{"formula": "scheelite-type WSrO4", "experiment": "static permittivity 8.1 (scheelite, ceramic, at microwave frequency)", "xc": "HSEsol", "εs": 8.8}
{"formula": "BaNd2CuO5", "sg": "P4/mbm", "experiment": "static permittivity 17.6 (ceramic, microwave frequency)", "xc": "revPBE+D3", "εs": 23.2}
{"formula": "Bi2O2Se", "sg": "I4/mmm", "experiment": "static permittivity 150 (along c)", "xc": "r2SCAN+D4", "εs": 347.0}
{"formula": "Cr2O3", "sg": "R-3c", "experiment": "static permittivity 11.9", "xc": "revPBE", "εs": 15.1}
{"formula": "LiNb3O8", "sg": "P21/c", "experiment": "static permittivity 34", "xc": "r²SCAN", "εs": 34.3}
{"formula": "alpha-ZnLiPO4", "xc": "revPBE+D3", "εs": 6.1}
{"formula": "delafossite CuAlO2", "sg": "R-3m", "experiment": "static permittivity 5.5 (single crystal, along c, polarized infrared reflectance)", "xc": "r²SCAN", "εs": 9.1}
{"formula": "baghdadite (ZrCa3Si2O9)", "experiment": "static permittivity 10.6 (ceramic, at microwave frequency)", "xc": "r2SCAN+D4", "εs": 11.5}
{"formula": "chalcopyrite ZnSiAs2", "sg": "I-42d", "xc": "HSE06+D3", "εs": 11.5}
{"formula": "rock-salt CaS", "experiment": "static permittivity 9.3", "xc": "PBE0", "εs": 10.7}
{"formula": "α-KNO3", "sg": "Pnma", "experiment": "static permittivity 5 (293 K)", "xc": "r²SCAN", "εs": 4.2}
{"formula": "rock-salt RbI", "sg": "Fm-3m", "experiment": "static permittivity 5 (at 2 MHz)", "xc": "GGA-PBE", "εs": 5.7}
{"formula": "chalcopyrite CdSiAs2", "xc": "revPBE", "εs": 17.3}
{"formula": "KTiO(AsO4)", "sg": "Pna21", "experiment": "static permittivity 18", "xc": "PBE+D3", "εs": 22.0}
{"formula": "spinel Cr2CoO4", "sg": "Fd-3m", "xc": "B3LYP", "εs": 10.5}
{"formula": "Sr(N3)2", "sg": "Fddd", "experiment": "static permittivity 8.3", "xc": "BLYP", "εs": 7.0}
{"formula": "CuB2O4", "sg": "I-42d", "experiment": "static permittivity 5.3 (tetragonal, ceramic, 293 K, terahertz time domain spectroscopy)", "xc": "GGA-PBE", "εs": 7.9}
{"formula": "α-GaN", "experiment": "static permittivity 8.9 (2H)", "xc": "PBE0", "εs": 9.5}
{"formula": "bismuthinite (Bi2S3)", "experiment": "static permittivity 100 (single crystal)", "xc": "r2SCAN+rVV10", "εs": 64.7}
{"formula": "eulytite (Bi4Si3O12)", "experiment": "static permittivity 13.7 (eulytite, single crystal, 298 K)", "xc": "GGA-PBE", "εs": 16.5}
{"formula": "Nb2Mn4O9", "sg": "P-3c1", "experiment": "static permittivity 16 (ordered corundum-type, ceramic, at microwave frequencies)", "xc": "r2SCAN+D3, with HSE06's ε∞", "remark": "D3 may have made this false", "εs": 18.9}
{"formula": "stibiocolumbite (NbSbO4)", "xc": "PBE+D3", "εs": 66.1}
{"formula": "olivine MgLiPO4", "experiment": "static permittivity 6.4 (ceramic, sintered at 950 C for 2 h)", "xc": "HSE06+D3", "εs": 6.9}
{"formula": "cubic In2CdS4", "experiment": "static permittivity 17", "xc": "GGA-PBEsol", "εs": 13.4}
{"formula": "olivine FeLiPO4", "xc": "PBEsol+U", "remark": "on the crystal relaxed again in that, with a U of 3.5 eV on Fe", "εs": 8.8}
{"formula": "α-LiIO3", "experiment": "static permittivity 6.6 (for longitudinal-wave transducer element)", "xc": "r²SCAN", "εs": 7.4}
{"formula": "rhombohedral KIO3", "sg": "R3m", "experiment": "KIO3 (P1): static permittivity 16.9 (at 2 MHz)", "xc": "HSE", "εs": 9.1}
{"formula": "trirutile Ta2NiO6", "experiment": "static permittivity 25 (ceramic, at microwave frequency)", "xc": "PBEsol+U", "remark": "on the crystal relaxed again in that, with a U of 6.2 eV on Ni", "εs": 30.6}
{"formula": "monoclinic Ga2O3", "experiment": "static permittivity 10 (approximate)", "xc": "GGA-PBEsol", "εs": 11.9}
{"formula": "α-TeO2", "experiment": "static permittivity 23.44 (single crystal)", "xc": "r2SCAN0", "εs": 18.3}
{"formula": "BaHo2ZnO5", "sg": "Pnma", "experiment": "static permittivity 17.2 (ceramic, at 9.8 GHz)", "xc": "revPBE", "εs": 24.9}
{"formula": "TiCoO3", "sg": "R-3", "experiment": "static permittivity 19.5 (ceramic, at microwave frequency)", "xc": "PBE0", "εs": 20.4}